Simulation summary

Compound & Symmetry & System & Method & Remark & Result & measured \\
\hline
K$_{6}$OTe$_{2}$ & P$\bar{3}$m1 & - & r2SCAN+rVV10 & - & incompressibility 20 GPa & - \\
PdNb$_{2}$Te$_{6}$ & P$\bar{3}$1m & - & r2SCAN+rVV10 & - & monolayer ionization potential 4.58 eV; vacuum level offset ΔE$_{vac}$ between the two sides of an isolated layer 0.00 eV; calculated E$_{g}$(monolayer) − E$_{g}$(bulk) 0.00 eV; net magnetic moment per unit area of a freestanding monolayer 5.6 μB per nm²; energy per unit area required to peel a layer from the bulk 22.1 meV Å⁻² & - \\
Al$_{5}$Co$_{6}$Ge & Cmmm & - & r2SCAN & - & net magnetization 0.00 μB per atom & - \\
Cd$_{3}$Sr$_{5}$ & I4/mcm & (001) surface plane & RPBE & - & adsorption energy of atomic hydrogen at the GGA-RPBE level -0.39 eV & - \\
AlIn$_{4}$As$_{3}$Se$_{3}$ & Pmm2 & - & HSE06 & - & net magnetization 0.00 μB per atom & - \\
MnTi3Se6 & R-3 & - & r2SCAN+rVV10 & - & site magnetic moment (max.) 4.12 μ_B; net magnetization 0.17 T; magnetic energy difference ΔE = E$_{other}$ − E$_{FM}$ (lowest-energy other order) 8 meV per magnetic atom & - \\
ε-InSe & - & - & the single-layer tool (HSE06, on r2SCAN+rVV10's structure) & - & HSE06 band gap of the free-standing monolayer 2.43 eV & - \\
CdZn2O3 & Cmc21 & - & r2SCAN & - & electron effective mass for density of states calculations 0.14 m_e; m*$_{DOS}$,h 2.58 m_e; minimum CB to CB+1 separation ΔE$_{min}$ around the CBM 4.28 eV; m*$_{e}$ along the lightest axis 0.15 m_e; electron effective mass in the heaviest direction 0.16 m_e; splitting between the spin-up and spin-down conduction band minima 0.00 eV & - \\
CoDySi$_{2}$ & Cmcm & (110) surface plane, no spin & r2SCAN & - & surface formation energy 1.67 J m⁻² & - \\
BaTb2MgO5 & Pnma & - & r2SCAN & - & density 7.40 g/cm^3; E$_{compound}$ − E$_{competing}$ phases 14 meV atom⁻¹ & - \\
Pt$_{2}$Ti & Immm & (013) surface plane & the study of adsorption in HSE06 (starting from r2SCAN's structures) & - & oxygen adsorption energy calculated with the HSE06 hybrid functional -1.669 eV & - \\
Cu$_{7}$Ni$_{5}$ & Cmmm & (201) surface plane & r2SCAN & - & surface formation energy 1.81 J m⁻² & - \\
Ga$_{4}$GeSb$_{2}$Se & I$\bar{4}$ & - & r2SCAN+rVV10 & - & V/N 25.9 Å³ per atom & - \\
Co8Al16B & R3m & no spin & r2SCAN & - & V/N 12.8 Å³ per atom & - \\
Sn$_{2}$RhCa & Cmcm & neutral V$_\text{Ca}$ center & r2SCAN & - & change in net spin moment caused by a single vacancy 0.00 μ_B & - \\
Ni$_{2}$Fe$_{5}$ & I4/mmm & (105) surface plane & r2SCAN & - & workfunction 4.60 eV & - \\
xenotime YPO$_{4}$ & - & - & DD-RSH-CAM with spin-orbit coupling & - & calculated band gap 10.04 eV & optical gap 8.55 eV (powder, 7 K, exciton peak in VUV luminescence excitation spectrum) \\
NiGeSb & P21/c & (010) surface, no spin & r2SCAN+rVV10 & - & workfunction 4.66 eV & - \\
AlKTe$_{2}$ & I4/mcm & - & HSE06 & - & calculated band gap 2.51 eV & - \\
In$_{3}$Rh$_{2}$Li$_{3}$ & R3m & - & r2SCAN & - & elongation of the Wulff shape 1; flatness of the equilibrium crystal habit 1.06; Wulff-averaged surface energy 0.971 J m⁻²; nanoparticle formation energy (size 5 nm) -0.341 eV atom⁻¹; particle sphericity from the Wulff construction 0.93 & - \\
Ga$_{11}$FeSe$_{30}$ & P1 & (010) surface plane & r2SCAN+rVV10 & - & surface formation energy 0.16 J m⁻² & - \\
In$_{4}$CdNi & I4/mcm & - & r2SCAN & - & net magnetization 0.00 μB per atom & - \\
PtFe$_{2}$ & I4$_{1}$/amd & Ne$_\text{i}$ center & r2SCAN & - & Ne binding energy (one added atom) -4.37 eV; excess volume of the cell with one added Ne atom over the pristine cell 13.9 Å³; ΔM$_{tot}$ of the cell on adding one Ne atom -0.25 μ_B & - \\
Tm5IrSb2 & Pbam & (100) surface & r2SCAN & on (100), with the saddle 0.74 eV below the gas & r²SCAN barrier height E$_{b}$ for dissociative chemisorption of gaseous H$_{2}$O 0.00 eV & - \\